Formula; Space group; Case; Functional; Remark; Result; lab value
Sr2AlTaO6; P4/mmm, No. 123; (001)-plane biaxial strain: +1%; PBEsol; -; out-of-plane strain ε⊥ for the (001) orientation -0.647 %; -
Li4Mg; C2/m, No. 12; (001)-plane biaxial strain: +3%; MACE-MPA-0 (machine-learned potential); -; "energy difference ΔE with respect to the unstrained lattice 5.163 meV atom⁻¹; average of the two in-plane principal stresses (tension taken as positive) 1.289 GPa"; -
SbAuS3; C2/c, No. 15; -; PET-MAD-S 1.6+D3(BJ) (machine-learned potential); without LO-TO splitting; top zone-centre optical mode 329 cm-1; -
Ga2NAs; P-4m2, No. 115; -; PET-OMAD-S (machine-learned potential); -; enthalpy of formation -0.2 eV/atom; -
tetragonal HfO2; -; (001)-plane biaxial strain: -1%; PBEsol; -; volume per atom 11 Å3/atom; unstrained HfO2 (P21/c): volume = 11.53 Å³/atom (diffraction)
ordered In0.75Al0.25Sb; R3m, No. 160; (0001)-plane biaxial strain: +4.5%; PET-OMat-S (machine-learned potential); -; volume per atom 37 Å3/atom; -
Ni7Au; Fm-3m, No. 225; at the lattice parameters of CuNi7; MACE-MPA-0 (machine-learned potential); -; bulk elastic modulus 288 GPa; -
NiCuAl2; R3m; on the lattice of NiAgAl2; PBE; doubtful; density of states within about 0.2 eV of the Fermi energy 0.512 states/eV per atom; -
γ-TiFeH2; Cmmm, No. 65; P2/m before relaxation; r2SCAN; "not the ground state; doubtful: it includes the strain energy of another functional's geometry"; relative energy vs. the Cmmm polymorph 0.26 meV atom⁻¹; -
ordered K0.5Li0.5Te; P63/mmc, No. 194; -; MACE-MPA-0 (machine-learned potential); -; enthalpy of formation -0.7 eV/atom; -
ordered Sn0.25Si0.625Ge0.125; P3m1, No. 156; [11-20] axis strained uniaxially by +1%; PBE; -; volume per atom 25 Å3/atom; -
beta-BeO; -; (001)-plane biaxial strain: +1%; GW (G0W0@PBE); -; computed energy gap 9.8 eV; unstrained BeO (P63mc): band gap = 10.59 eV (ground-state structure, not zinc-blende)
MgZnTi2O6; C2/c; -; SevenNet-l3i5 (machine-learned potential); without LO-TO splitting; top zone-centre optical mode 863 cm-1; -
MnFeCo2Ni4; Pmm2; +1% uniaxial strain along [100]; MACE-MPA-0 (machine-learned potential); -; volume per atom 11 Å3/atom; -
VSnS4; Cmmm; at 3 GPa; r2SCAN; -; "density of states within about 0.2 eV of the Fermi energy 0.254 states/eV per atom; DOS spin polarization near EF 68.15 %; largest on-site spin moment 1.286 Bohr magnetons"; -
Si4C3Ge; Pmm2, No. 25; -; LDA; -; volume per atom 13 Å3/atom; -
Li2NiAlO4; C2/m, No. 12; (001)-plane biaxial strain: -1.5%; PBEsol; -; magnetic moment 0.1 μB/atom; -
LaCrTeO6; P-31c, No. 163; [11-20] axis strained uniaxially by +0.75%; r2SCAN; -; "unit-cell parameter c 10.38 angstrom; mass per unit volume 5.705 g/cm^3; mean nearest-neighbour distance 1.994 angstrom; shortest La–neighbor distance in the first coordination shell 2.448 angstrom; longest La–neighbour distance in the first coordination sphere 2.451 angstrom; ⟨ε⊥⟩ -0.277 %"; -
tetragonal perovskite PbTiO3; -; -; GW (G0W0@PBEsol); -; computed lowest direct band-gap energy E_dir 4.618 eV; -
Hf2NbTiSi4; Pm, No. 6; -; PBEsol; -; ⟨d⟩ from the Nb site to its 7 NNs 2.691 angstrom; -
Pt6ZnSn; P4/mmm; -; PET-OMat-S (machine-learned potential); -; second-order elastic constant C44 72.42 GPa; -
HfSnO4; P-4m2, No. 115; -; HSE06@PBE; -; computed energy gap 3.2 eV; -
LiAgF4; P21/c; +3% uniaxial strain along [100]; PBEsol; doubtful; me* 3.46 m₀; -
hexagonal-diamond Ge; P63/mmc, No. 194; (0001)-plane biaxial strain: +1.2%; PBE; -; "energy difference ΔE with respect to the unstrained lattice 3.021 meV atom⁻¹; average of the two in-plane principal stresses (tension taken as positive) 1.693 GPa"; -
TiPdSi2; P21/m, No. 11; biaxially strained by +1.6% in the (100) plane, cell otherwise fixed; revPBE; -; density of states within about 0.2 eV of the Fermi energy 0.354 states/eV per atom; -
Cs2AlGaS4; C2, No. 5; (001)-plane biaxial strain: -2.4%; MS2; -; me* 0.45 m₀; -
WAl4; Cm, No. 8; -; PBE; -; volume per atom 16 Å3/atom; -
Ta3Zr2CrN6; P3m1, No. 156; at the lattice parameters of Ta3Mo2CrN6; PBEsol; -; "mean nearest-neighbour distance 2.134 angstrom; ⟨d⟩ from the Zr site to its 6 NNs 2.252 angstrom"; -
lonsdaleite Si; -; -; GFN1-xTB (tight binding); -; "Hill-averaged shear modulus GH 44.72 GPa; isotropic Young's modulus in the Voigt–Reuss–Hill (VRH) scheme 113.7 GPa; second-order elastic constant C11 150.7 GPa; second-order elastic constant C12 53.60 GPa; second-order elastic constant C13 41.59 GPa; second-order elastic constant C33 170.9 GPa"; Si (Fd-3m): shear modulus = 66.2 GPa, Young's modulus = 160 GPa (300 K, nominal value)
Sb2SSeTe; R3m, No. 160; (0001)-plane biaxial strain: +0.75%; PBE+D3(BJ); -; "a 4.088 angstrom; unit-cell parameter c 27.97 angstrom; mass per unit volume 5.932 g/cm^3; mean nearest-neighbour distance 2.862 angstrom; shortest S–neighbor distance in the first coordination shell 2.720 angstrom; longest S–neighbour distance in the first coordination sphere 2.720 angstrom"; -
SrAl2B2O7; R32; -; PW91; -; computed energy gap 4.7 eV; -
ordered MnS0.5Te0.5; P3m1, No. 156; P = 1.5 GPa; PBE; doubtful; "density of states within about 0.2 eV of the Fermi energy 0.575 states/eV per atom; DOS spin polarization near EF -57.37 %"; -